First-principles data

When trimanganese silicide [I4mm] is calculated with r²SCAN, the net spin moment is 0.0 Bohr magnetons per atom.

We ran r²SCAN on Sc2Ge3O9 [P6_3/mcm] and found that its net spin moment is 0.0 Bohr magnetons per atom.

When NaCl-type lanthanum monoselenide is calculated with r²SCAN, the net spin moment is 0.0 Bohr magnetons per atom.

When the thallium samarium telluride Tl9SmTe6 [I4/m] is calculated with r²SCAN+rVV10 (remark: 4f moments left out), the net spin moment is 0.0 Bohr magnetons per atom.

We ran r²SCAN on intermetallic Mn3Ga4 [P4/mmm] and found that its net spin moment is 0.5 Bohr magnetons per atom.

We ran HSE06 on monoclinic hafnium molybdate [C2/c] and found that its net spin moment is 0.0 Bohr magnetons per atom.

When the lithium lanthanum gold oxide LiLa4AuO8 [Cmmm] is calculated with r²SCAN, the net spin moment is 0.0 Bohr magnetons per atom.

We ran r²SCAN on the samarium palladium antimonide SmPdSb2 [P4/nmm] (remark: 4f moments left out) and found that its net spin moment is 0.0 Bohr magnetons per atom.

We ran r²SCAN on the samarium manganese germanide SmMn2Ge2 [I4/mmm] (remark: 4f moments left out) and found that its net spin moment is 0.0 Bohr magnetons per atom. When it is measured, the saturation moment per atom is 0.82 μB (ThCr2Si2-type body-centred tetragonal, single crystal, SQUID magnetometry).

When intermetallic ZrCu4Ag [F-43m] is calculated with PBEsol, the net spin moment is 0.0 Bohr magnetons per atom.

When the potassium plutonium oxide K2PuO4 [I4/mmm] is calculated with r²SCAN, the net spin moment is 0.0 Bohr magnetons per atom.

We ran r²SCAN0 on the barium strontium oxide BaSr26O27 [Fm-3m] and found that its net spin moment is 0.0 Bohr magnetons per atom.

We ran r²SCAN on intermetallic CaZn3 [Cmcm] and found that its net spin moment is 0.0 Bohr magnetons per atom.

We ran r²SCAN on the niobium platinum germanide NbPtGe [Pnma] and found that its net spin moment is 0.0 Bohr magnetons per atom.

We ran PBEsol on intermetallic Ta5W [C2/m] and found that its net spin moment is 0.0 Bohr magnetons per atom.

We ran r²SCAN on SrPrCuSe3 [Pnma] (remark: 4f moments left out) and found that its net spin moment is 0.0 Bohr magnetons per atom.

We ran r²SCANh on In26SbN27 [F-43m] and found that its net spin moment is 0.0 Bohr magnetons per atom.

We ran r²SCAN+rVV10 on the barium lutetium oxide Ba3Lu4O9 [R3] and found that its net spin moment is 0.0 Bohr magnetons per atom.

We ran r²SCAN on Ba2Pt10H [Cmm2] and found that its net spin moment is 0.0 Bohr magnetons per atom.

When Fe7Ge3 [C2/m] is calculated with r²SCAN, the net spin moment is 1.8 Bohr magnetons per atom.

We ran r²SCAN on the zirconium carbide Zr8C7 [Fm-3m] and found that its net spin moment is 0.0 Bohr magnetons per atom.

When K2SiAs2 [Ibam] is calculated with r²SCAN, the net spin moment is 0.0 Bohr magnetons per atom.

We ran HSE06 on the strontium beryllium phosphide Sr2BeP2 [Cmc2_1] and found that its net spin moment is 0.0 Bohr magnetons per atom.

When intermetallic Zr2Ti3Os [R-3m] is calculated with r²SCAN, the net spin moment is 0.0 Bohr magnetons per atom.